At the r²SCAN level, Ir2MnAl (P4/mmm) shows a net moment of 0.00 μB per atom.
At the r²SCAN+U level, triclinic Fe2Na14O9 (#2) shows a net moment of 0.32 μB per atom.
According to r²SCAN+U, Ba3Fe2InO9 (P-3m1) has a net moment of 0.47 μB per atom.
According to r²SCAN+U, monoclinic CrMn4O8 (#12) has a net moment of 0.00 μB per atom.
According to r²SCAN, CaCo3Si2 (Imma) has a net moment of 0.00 μB per atom.
According to r²SCAN, hexagonal Al3CoY2 (#194) has a net moment of 0.00 μB per atom.
At the r²SCAN level, Fe2MnSi (P4/mmm) shows a net moment of 1.80 μB per atom. In experiments on Fe2MnSi (Fm-3m), the saturation moment per atom is 0.625 μB (isothermal magnetization at 100 K).
At the r²SCAN+U level, monoclinic V4HgO10 (#12) shows a net moment of 0.07 μB per atom.
At the r²SCAN level, tetragonal AuSr3Ba4 (#123) shows a net moment of 0.07 μB per atom.
According to r²SCAN+U+rVV10, tetragonal MnTl2Cl2F2 (#139) has a net moment of 0.00 μB per atom.
At the r²SCAN level, cubic GaGd3N (#221) shows a net moment of 4.37 μB per atom.
At the r²SCAN level, PbCr4S8 (C2/m) shows a net moment of 0.77 μB per atom.
At the r²SCAN level, monoclinic In5Ni11 (#10) shows a net moment of 0.00 μB per atom.
According to r²SCAN, rhombohedral ZnIr2Sr (#166) has a net moment of 0.05 μB per atom.
At the r²SCAN+U level, orthorhombic V2O9P2 (#62) shows a net moment of 0.15 μB per atom.
According to r²SCAN, orthorhombic AgCo2Zr6 (#71) has a net moment of 0.00 μB per atom.
At the r²SCAN+U level, tetragonal NbAmCu2Ba2O8 (#123) shows a net moment of 0.00 μB per atom.
At the r²SCAN level, cubic NiCoMnSi (#216) shows a net moment of 1.47 μB per atom.
According to r²SCAN, orthorhombic GaAu3Th2 (#25) has a net moment of 0.08 μB per atom.
According to r²SCAN+rVV10, trigonal PuAgTlCl6 (#163) has a net moment of 0.00 μB per atom.
At the r²SCAN level, SrCaRuO4 (I4mm) shows a net moment of 0.29 μB per atom.
At the r²SCAN level, triclinic Am2SiO7C (#2) shows a net moment of 1.09 μB per atom.
At the r²SCAN+U level, trigonal CoMgSrF6 (#163) shows a net moment of 0.33 μB per atom.
According to r²SCAN, Rb3TlCu2F9 (P-3m1) has a net moment of 0.00 μB per atom.